Simulation summary

SnGeBi2Sb2Te8 (space group C2/m) by rev-vdW-DF2 (remark: doubtful: the gap is so narrow that the bands may be inverted) → electron effective mass 0.11 mₑ
rhombohedral ZnSnN2 (zinc tin nitride) (space group R3m, No. 160), (11-20) surface plane, 3.4 Å thick film by PBE → ionisation energy 5.51 eV
InGaPAs (space group R3m), Cd substituting for Ga, 1 in 7 by PBEsol → substitutional energy 0.63 eV
monoclinic TiHfS2Se2 (space group P2/m, No. 10), As substitutional on Se, 25% As substitution by PBE+D3(BJ) → unit-cell edge length a 5.762 Å, b-axis length 3.501 Å, unit-cell parameter c 6.130 Å, average of the 3 shortest interatomic distances from the doping site 2.625 Å, relative change in mean atomic volume -2.660 %
In5GaSe6 (space group Cm), sheet, 1 layer by PBE+D3(BJ) → mean NN distance 2.612 Å, vertical distance between the top and bottom atoms 5.476 Å, unit-cell edge length a 3.984 Å, b-axis length 20.70 Å
monoclinic ordered Hf0.75Zr0.25Se2 (space group C2/m, No. 12), 2D slab, N = 2 layers by r²SCAN+D3(BJ) → electron affinity (EA) 5.06 eV
CoPd3N (space group P4/mmm) by PBE → net magnetic moment μ 0.30 μ_B/atom
tetragonal Al4Cu15 (space group P4/mmm, No. 123) by LDA → density of states within about 0.4 eV of the Fermi energy 0.294 states/eV per atom
orthorhombic TiTaO4(010) surface (space group Cmmm, No. 65), 6.8 Å thick film by PBE (remark: doubtful) → density of states within about 0.2 eV of the Fermi energy 0.328 states/eV per atom, spin polarization around the Fermi energy 71.18 %
Cd2ZnTe3 (space group Cmc21) by MACE-MPA-0 (machine-learned potential) → frequency of the lowest Γ-point optical mode (negative values denote imaginary frequencies) 27.09 cm⁻¹
orthorhombic SnSc2O5(001) surface (space group Cmcm, No. 63), 15.7 Å thick film by rigid-ion Morse (force field) → surface energy per unit area 1.38 J m⁻²
SnO2 (space group P63mc), sheet, 2 layers by LDA → direction-averaged hole mass mh (harmonic mean) 3.754 mₑ
tetragonal PtBaSi3 (space group I4mm, No. 107), neutral Pt vacancy, 25-atom host supercell by optB88-vdW → density of states within about 0.4 eV of the Fermi energy 0.322 states/eV per atom
orthorhombic NiCoGe2(010) surface (space group Pmc2_1, No. 26), 5.9 Å thick film by LDA → density of states within about 0.2 eV of the Fermi energy 0.477 states/eV per atom
rhombohedral Pb5SSe2Te2(010) surface (space group R3m, No. 160), 4.4 Å thick film by PBE (remark: doubtful: it includes the strain energy of another functional's geometry) → surface energy per unit area 0.17 J m⁻²
rhombohedral AlIn4P2As3 (space group R3m, No. 160) by PBE → unit-cell edge length a 4.241 Å, unit-cell parameter c 52.12 Å
rhombohedral ordered In0.5Ga0.5N (space group R-3m, No. 166) by optB88-vdW → computed energy gap 0.42 eV [lab value: In0.5Ga0.5N (alloy, wurtzite, P63mc): band gap 1.75 eV (film, 295 K, optical absorption)]
B1 scandium nitride by PBEsol → GH 166.8 GPa, VRH-averaged elastic modulus E 397.1 GPa, elastic constant C11 428.3 GPa, elastic constant C12 106.2 GPa, elastic constant C44 170.8 GPa, Poisson's ratio (Hill) 0.190
trigonal AlInPAs (space group P3m1, No. 156) by LDA → computed energy gap 0.43 eV
orthorhombic ordered Si0.125Ge0.875 (space group Amm2, No. 38), neutral Si on the Ge site (site 2 of 5), supercell of 32 atoms, under silicon-rich conditions by MACE-MPA-0 (machine-learned potential) → formation enthalpy 0.06 eV
wurtzite magnesium selenide(10-10) surface, 3.7 Å thick film by PBEsol → electron affinity (EA) 3.09 eV
tetragonal ordered Sn0.5Si0.5 (space group I-4m2, No. 119) by PBE → theoretical density 5.570 g/cm^3, mean NN distance 2.787 Å, average distance from Sn to its 6 nearest neighbors 2.873 Å, average distance from Si to its 6 nearest neighbors 2.873 Å
LiNbO3-type lithium tantalate by MACE-MPA-0 (machine-learned potential) → bulk modulus K 118 GPa [lab value: bulk modulus 126.36 GPa (trigonal, 298 K, adiabatic, Hill average of single-crystal elastic constants)]
Th (space group Fm-3m), (110) surface, 7.0 Å film by PBEsol → work function φ 3.31 eV [lab value: Th (Fm-3m): work function 3.35 eV (Richardson T^2 equation, thermionic emission)]